DFT results

vdW-DF3-opt1 run on calcium indium gallium nitride Ca2InGaN2 (space group P4mm), at 3 GPa finished: volume = 16.1 Å³ per atom
DFT-HSE06 run on Ta5VCN5 (space group P3m1) finished: density of states within about 0.4 eV of the Fermi level = 0.195 states/eV per atom
HISS run on Mn-Sn compound MnSn (space group P213) finished: volume = 21.8 Å³ per atom
SCAN run on hafnium platinum silicide HfPt2Si2 (space group I4/mmm) (remark: doubtful: it includes the strain energy of another functional's geometry) finished: formation energy = -0.85 eV per atom
rMS-RPBEl run on Mg2NiGa3 (space group Pmm2) (remark: doubtful: it includes the strain energy of another functional's geometry) finished: formation energy = -0.21 eV per atom
DFT-r2SCAN run on Ba3MgC4N8 (space group R-3m) finished: hole mass (harmonic mean over directions) = 1.141 m_e
DFT-PBEsol run on CaYSe2 (space group P4/mmm) finished: volume = 23.8 Å³ per atom
HSE06+D3(BJ) run on ZrSn2S4Se2 (space group P3m1), +3% axial strain along [11-20] at fixed cross-section finished: theoretical smallest direct gap = 1.895 eV, energy relative to the unstrained cell = 8.172 meV/atom, uniaxial stress, positive in tension = 3.727 GPa
rSCAN run on Y-Ti-Pt compound YTiPt (space group P4/nmm) finished: volume = 21.5 Å³ per atom
DFT-r2SCAN run on zincblende strontium monoxide (space group F-43m) (remark: without LO-TO splitting) finished: highest zone-center phonon = 329 cm⁻¹; vs observed: SrO (Fm-3m): highest zone-centre phonon = 227 cm⁻¹ (infrared dielectric response)
DFT-HSE06 run on V-Ni-Pt-Pd compound V2Ni2PtPd (space group Pmm2), (100) in-plane biaxial strain of -1.5% (remark: without LO-TO splitting) finished: highest zone-center phonon = 295 cm⁻¹
DFT-PBEsol run on Pd-Cu-Au-In compound Pd3CuAu2In6 (space group R-3) (remark: without LO-TO splitting) finished: highest zone-center phonon = 209 cm⁻¹